- Mg13Ag3 (space group #187): r2SCAN meta-GGA mean atomic volume 20.4 Å³ per atom
- CsHo2Ag3Te5 (space group #63): r2SCAN+rVV10 mean atomic volume 30.6 Å³ per atom [measured: volume 30.92 Å³/atom (293 K, diffraction)]
- La5Ge5Si2 (space group #12): r2SCAN meta-GGA mean atomic volume 25.1 Å³ per atom
- CaNi4P3 (space group P4/mmm): r2SCAN meta-GGA mean atomic volume 13.2 Å³ per atom
- AgZnCoF6 (space group Cc): r2SCAN+U mean atomic volume 13.4 Å³ per atom
- AgMnV2O7 (space group C2): r2SCAN+U mean atomic volume 13.0 Å³ per atom
- Mg4TiAu5 (space group Pmmm): r2SCAN meta-GGA mean atomic volume 17.4 Å³ per atom
- La4IrGe2 (space group C2/m): r2SCAN meta-GGA mean atomic volume 28.2 Å³ per atom
- RbCdInBi2 (space group #119): r2SCAN+rVV10 mean atomic volume 34.3 Å³ per atom
- Hf3TaNi12 (space group P4/mmm): r2SCAN meta-GGA mean atomic volume 12.5 Å³ per atom
- GdCuOS (space group #129): r2SCAN meta-GGA mean atomic volume 15.5 Å³ per atom
- LaY4Ag (space group #123): r2SCAN meta-GGA mean atomic volume 30.7 Å³ per atom
- Ag2CrO4 (space group Fd-3m): r2SCAN meta-GGA mean atomic volume 13.0 Å³ per atom [measured: Ag2CrO4 (Pnma): volume 13.99 Å³/atom (diffraction)]
- CeRu2P2 (space group #139): r2SCAN meta-GGA mean atomic volume 16.1 Å³ per atom
- Na2GdIO6 (space group #14): r2SCAN meta-GGA mean atomic volume 12.9 Å³ per atom
- La2PdZn4Ge3 (space group #115): r2SCAN meta-GGA mean atomic volume 19.4 Å³ per atom
- Ra3Yb4O9 (space group #155): r2SCAN meta-GGA mean atomic volume 16.8 Å³ per atom
- Ti2NiZn2 (space group #129): r2SCAN meta-GGA mean atomic volume 14.2 Å³ per atom
- Ba2Sr3Pd (space group #71): r2SCAN meta-GGA mean atomic volume 51.1 Å³ per atom
- PdPtZnAl (space group #216): r2SCAN meta-GGA mean atomic volume 14.1 Å³ per atom
- CuPd2Te2 (space group Ibam): r2SCAN meta-GGA mean atomic volume 19.6 Å³ per atom
- TlCdTeCl (space group #156): r2SCAN+rVV10 mean atomic volume 34.1 Å³ per atom
- Ca3Ag2AuIn3 (space group P-62m): r2SCAN meta-GGA mean atomic volume 24.2 Å³ per atom
- MgPd6Pt (space group #123): r2SCAN meta-GGA mean atomic volume 15.1 Å³ per atom
- C14H10BrN3 (space group Cc): r2SCAN+rVV10 mean atomic volume 10.7 Å³ per atom
- C22H29BO4 (space group P1): r2SCAN+rVV10 mean atomic volume 8.7 Å³ per atom
- Rb2BaPuO5 (space group #71): r2SCAN meta-GGA mean atomic volume 19.2 Å³ per atom
- CeMgCu2 (space group #194): r2SCAN meta-GGA mean atomic volume 19.7 Å³ per atom
- C5H5N9O6 (space group P-1): r2SCAN+rVV10 mean atomic volume 10.2 Å³ per atom [measured: volume 10.58 Å³/atom (107 K, diffraction)]
- Rb4La3UTe8 (space group #166): r2SCAN+rVV10 mean atomic volume 40.1 Å³ per atom
- RuRh2Ga3 (space group P4/mmm): r2SCAN meta-GGA mean atomic volume 13.5 Å³ per atom
- Mg4Ag3In (space group #123): r2SCAN meta-GGA mean atomic volume 19.0 Å³ per atom